{"compound": "BaAgSn", "space_group": "P213", "system": "(001) surface, 14.5 Å film", "method": "DFT-PBEsol", "computed band gap [eV]": 0.00}
{"compound": "YBiO3", "space_group": "R-3", "system": "(0001) surface, 9.8 Å film", "method": "DFT-HSE06", "computed band gap [eV]": 3.87, "measured": "YBiO3 (defective fluorite-type cubic, Fm-3m): smallest direct gap = 3.6 eV (film, spectroscopic ellipsometry and optical transmission)"}
{"compound": "Zn3Sr2O5", "system": "(010)-oriented slab, film thickness ~8 Å, plane indexed on the ordered lattice, Hg replacing the outermost Zn atoms", "method": "DFT-PBEsol", "computed band gap [eV]": 0.65}
{"compound": "ordered In3Se1.5S2.5", "space_group": "Cm", "method": "DFT-PBEsol", "computed band gap [eV]": 0.00}
{"compound": "La4CaTe5", "space_group": "I4/mmm", "system": "(110) face, slab thickness = 12.7 Å", "method": "DFT-HSE06", "computed band gap [eV]": 0.00}
{"compound": "CuTlS", "space_group": "P4/nmm", "system": "two-dimensional structure, 2-layer", "method": "HSEsol", "computed band gap [eV]": 0.97}
{"compound": "Co2Cu2In3Sb3", "space_group": "P3m1", "system": "(11-20) face, slab thickness = 4.1 Å", "method": "DFT-r2SCAN", "computed band gap [eV]": 0.00}
{"compound": "Zn3Hg2S4Se", "space_group": "Cm", "system": "(010) face, slab thickness = 7.9 Å", "method": "DFT-HSE06", "computed band gap [eV]": 2.42}